Ge₃N₈Si₃ (space group Cc, No. 9), Sb(Ge) center (site 2 of 3), 1 in 6
functional: HSE06@PBE
calculated largest Eg near the Fermi energy: 1.664 eV
calculated energy gap between occupied and unoccupied states: 1.080 eV
total magnetization of the cell: 0.998 μ_B
max. atomic spin moment ms: 0.164 μ_B

GeO₄Si (space group Cmmm, No. 65), Sb(Si) center, under +1% of biaxial strain in the (001) plane ({001} on the underlying tetragonal axes), 1 in 4
functional: PBE
calculated largest Eg near the Fermi energy: 1.759 eV
calculated energy gap between occupied and unoccupied states: 0.000 eV

beta-indium monoselenide
functional: PBE0
calculated largest Eg near the Fermi energy: 1.833 eV
calculated energy gap between occupied and unoccupied states: 1.833 eV
measured: band gap = 1.28 eV

Sc3AlN4 (space group Cmmm), neutral Al vacancy, 32-atom cell
functional: r2SCANh
remark: doubtful: the moment doesn't fit the electron count, so bands are partly filled on this k-mesh
calculated largest Eg near the Fermi energy: 0.909 eV
calculated energy gap between occupied and unoccupied states: 0.000 eV
total magnetization of the cell: 0.750 μ_B
max. atomic spin moment ms: 0.095 μ_B

GeN₄Si₂ (space group Imma, No. 74), V(Ge)× center, 56-atom cell
functional: r²SCAN
calculated largest Eg near the Fermi energy: 1.398 eV

Mg2ZnO3 (space group P2/m), neutral O vacancy (site 3 of 4), 24-atom cell
functional: LDA
calculated largest Eg near the Fermi energy: 1.466 eV
calculated energy gap between occupied and unoccupied states: 1.466 eV

β-lead(II) oxide, In(Pb) center, 1 in 16
functional: HSE06
remark: doubtful
calculated largest Eg near the Fermi energy: 1.401 eV
measured: undoped PbO (Pbcm): band gap = 2.7 eV (at an unstated temperature)

ScGe2SbTe5 (space group P3m1), Cl substituting for Te (next to 6 Ge), 5% Cl
functional: HSE06
calculated largest Eg near the Fermi energy: 0.675 eV
calculated energy gap between occupied and unoccupied states: 0.000 eV